Sc3AlN4 (space group Amm2) / HSE / volume per atom 14 A^3/atom
WC-type zirconium monosulfide (space group #187) / GFN1-xTB (tight binding) / volume per atom 20 A^3/atom [lab value: ZrS (P4/nmm): volume = 19.88 Å³/atom (diffraction)]
NiSiP (space group #216) / SOGGA11 / volume per atom 15 A^3/atom
YTlSe$_2$ (space group #166) / GGA-PBEsol / volume per atom 28 A^3/atom
Nb2TiSiC4 (space group P3m1), +1.6% uniaxial strain along [11-20] / SevenNet-l3i5 (machine-learned potential) / volume per atom 13 A^3/atom
AlSH (space group P1) / LDA / volume per atom 18 A^3/atom
MnRuNiAl (space group #216), +1.5% uniaxial strain along [001] / GGA-PBEsol / volume per atom 12 A^3/atom
HfSn2O6 (space group P-31m) / r²SCAN / volume per atom 12 A^3/atom
wurtzite-derived Zn$_2$PN$_3$, +2% biaxial strain in the (010) plane / GGA-PBEsol / volume per atom 11 A^3/atom
Ta$_3$Nb$_2$Zn (space group #123) / r2SCAN+SOC / volume per atom 17 A^3/atom
Lu$_2$InSn$_3$O$_6$ (space group #12), -3% biaxial strain in the (010) plane / r²SCAN / volume per atom 16 A^3/atom
ZnPb$_2$SnTe$_4$ (space group #10) / r²SCAN / volume per atom 31 A^3/atom
Ca3Mg (space group P-6m2) / MACE-MPA-0 (machine-learned potential) / volume per atom 38 A^3/atom
Cs$_2$Na$_2$SeTe (space group #99) / PBEsol+SOC / volume per atom 36 A^3/atom
CaNiGe (space group P4/nmm) / LDA / volume per atom 18 A^3/atom
TaW$_2$Mo (space group #44) / HSE / volume per atom 16 A^3/atom
Ca$_2$Sn$_2$GeP (space group #99) / PET-MAD-S 1.6 (machine-learned potential) / volume per atom 27 A^3/atom
In$_3$Al$_4$P$_7$ (space group #160), +1.2% uniaxial strain along [1-100] / GGA-PBEsol / volume per atom 23 A^3/atom
YCuS$_2$ (space group #113) / WC / volume per atom 20 A^3/atom [lab value: YCuS2 (Pnma): volume = 21.06 Å³/atom (diffraction)]
CZTS (space group #121) / GGA-PBEsol / volume per atom 19 A^3/atom [lab value: Cu2ZnSnS4 (I-4): volume = 20.02 Å³/atom (293 K, diffraction)]
Zr$_2$CO (space group #166) / OFR2 / volume per atom 13 A^3/atom
CsRbSn2Br6 (space group R32) / GGA-PBEsol / volume per atom 37 A^3/atom
Ca$_4$BiTe$_2$Br (space group #139) / rVV10 / volume per atom 33 A^3/atom
InAu$_2$AsS$_4$ (space group #1) / PET-OMat-S+D3(BJ) (machine-learned potential) / volume per atom 24 A^3/atom
NiAs-type aluminum arsenide (space group #194), -1.2% biaxial strain in the (0001) plane / r²SCAN / volume per atom 18 A^3/atom [lab value: unstrained AlAs (F-43m): volume = 22.67 Å³/atom (diffraction)]
CsI2 (space group C2/m) / HSE / volume per atom 59 A^3/atom
Zr$_2$As (space group #139), at 4 GPa / r²SCAN / volume per atom 19 A^3/atom
BaMg2As2 (space group C2/m) / LDA / volume per atom 26 A^3/atom
YAlGe (space group P-6m2) / GAM (remark: doubtful: it relaxed to a cell whose proportions differ from the given one's by over 8%) / volume per atom 20 A^3/atom [lab value: YAlGe (Cmcm): volume = 20.31 Å³/atom (diffraction)]
CuCd$_2$GaS$_4$ (space group #82) / r²SCAN / volume per atom 22 A^3/atom
TiTaCu$_2$ (space group #10) / PET-MAD-S 1.6 (machine-learned potential) / volume per atom 15 A^3/atom
MgY$_2$Rh (space group #123) / HSE / volume per atom 24 A^3/atom